DFT results

Crystal	Space group	System	Functional	Remark	Result	measured
I₆NaTa	C2/m	-	HSE06+D3	-	calculated smallest direct gap 1.847 eV	-
Rb2ZrI3Br3	R-3m	at 1 GPa	DFT (r2SCAN)	-	volume 37 Å³ per atom	-
Fr₂H₄Ni	I4/mmm	-	DFT (r2SCAN)	-	onset of strong absorption (10 per μm) 4.168 eV; reflectance at 589 nm 10.17 %; refractive index at 589 nm 1.902; extinction coefficient at 589 nm 0.219; refractive index at 193 nm 1.778; extinction coefficient at 193 nm 0.558	-
CrP₄Ti₃	P2/m	-	PET-OMat-S (machine-learned potential)	not the ground state	bulk modulus 112 GPa	-
Y2Pt5Si2	P4/mmm	-	DFT (r2SCAN)	-	volume 17 Å³ per atom	-
C₄N₄NbTa₆W	Fmm2	-	r2SCAN+SOC	-	density of states within about 0.4 eV of the Fermi level 0.422 states/eV per atom	-
Cr₂Rh₃	I4/mmm	-	DFT (r2SCAN)	-	density of states within about 0.2 eV of the Fermi level 0.752 states/eV per atom; spin polarisation near the Fermi level 46.99 %; largest spin moment on one atom 2.485 μB	-
Hf4GaGeB2	P-6m2	on the lattice of Hf4GaGeC2	hybrid DFT (HSE06)	-	density of states within about 0.2 eV of the Fermi level 0.312 states/eV per atom	-
LaMn₂	Fd3̄m	lattice fixed to that of LaAl₂	hybrid DFT (HSE06)	-	calculated band gap 0.0 eV	-
GeBi2Sb2Te7	P3m1	-	DFT-LDA	doubtful: the gap is so narrow that the bands may be crossed or inverted	calculated smallest direct gap 0.103 eV	-
Al₂CuHf₂Ni₃	P3m1	at a pressure of 3 GPa	hybrid DFT (HSE06)	-	calculated band gap 0.0 eV	-
Hg₃Rb₂S₈Ti₂	P1̄	-	DFT (PBEsol)	-	volume 26 Å³ per atom	-
MoNbS₄	P3̄m1	-	r2SCAN+rVV10	-	density of states within about 0.4 eV of the Fermi level 0.356 states/eV per atom	-
HfNbPbTi	P4mm	-	DFT (r2SCAN)	-	volume 20 Å³ per atom	-
B₄CrFeNb₄	P4/m	-	DFT (r2SCAN)	doubtful: it includes the strain energy of another functional's geometry	formation energy -0.7 eV per atom	-
Al₅Mo	R32	-	HSEsol	-	density of states within about 0.2 eV of the Fermi level 0.249 states/eV per atom; shear modulus (Hill average) 99.34 GPa; Young's modulus (Hill average) 238.8 GPa; elastic constant C11 240.0 GPa; elastic constant C12 55.24 GPa; elastic constant C13 80.68 GPa	-
CoMn₂Si	F4̄3m	-	PBEsol+SOC	doubtful	net magnetic moment 0.7 μB per atom	-
AgCo₃Ru₃	R3m	lattice fixed to that of Ru₃CuCo₃	DFT (r2SCAN)	-	net magnetic moment 1.0 μB per atom	-
AuLaTe₄Zn₂	P2/m	-	DFT (PBEsol)	-	formation energy -0.5 eV per atom	-
L12 Fe₃Ga	-	-	DFT (r2SCAN)	-	lattice constant a 3.641 Å; density 8.162 g/cm³; mean distance to the nearest neighbour 2.575 Å	a = 3.701 Å (diffraction)
CaIrO₆Rh	P3̄1m	-	hybrid DFT (HSE06)	-	largest spin moment on one atom 1.111 μB	-
Ca5Bi2O2	P4/mmm	+3.6% biaxial strain in the (001) plane	G0W0+BSE	-	median energy of the optical transitions 4.471 eV	-
GdGePd	P6̄2m	-	MVS	-	net magnetic moment 2.4 μB per atom	-
Cl₆CsIrMg	P312	-	SCAN+rVV10	-	onset of strong absorption (10 per μm) 4.533 eV; reflectance at 589 nm 9.446 %; refractive index at 589 nm 1.887; extinction coefficient at 589 nm 0.000; refractive index at 193 nm 2.486; extinction coefficient at 193 nm 0.870	-
CoMn₄Ta₅	P4/mmm	-	DFT (r2SCAN)	-	formation energy -0.2 eV per atom	-
GeMgO₆Te	P312	-	SevenNet-l3i5 (machine-learned potential)	without LO-TO splitting	highest zone-center phonon frequency 669 cm⁻¹	-
Rb2TiWN4	I-4	-	DFT (PBEsol)	-	formation energy -0.9 eV per atom	-
Ca4Pt4Si3Ge	R3	-	hybrid DFT (HSE06)	-	calculated band gap 0.0 eV	-
SrPbZr3O8	Cm	-	hybrid DFT (HSE06)	-	calculated band gap 4.8 eV	-
Co₂FePb	Fm3̄m	-	BEEF-vdW	-	volume 15 Å³ per atom	-
S₂Se₄TiW₂	P3m1	-	rev-vdW-DF2	-	volume 21 Å³ per atom	-
MgBeZn4S6	Cm	-	hybrid DFT (HSE06)	-	calculated band gap 3.9 eV	-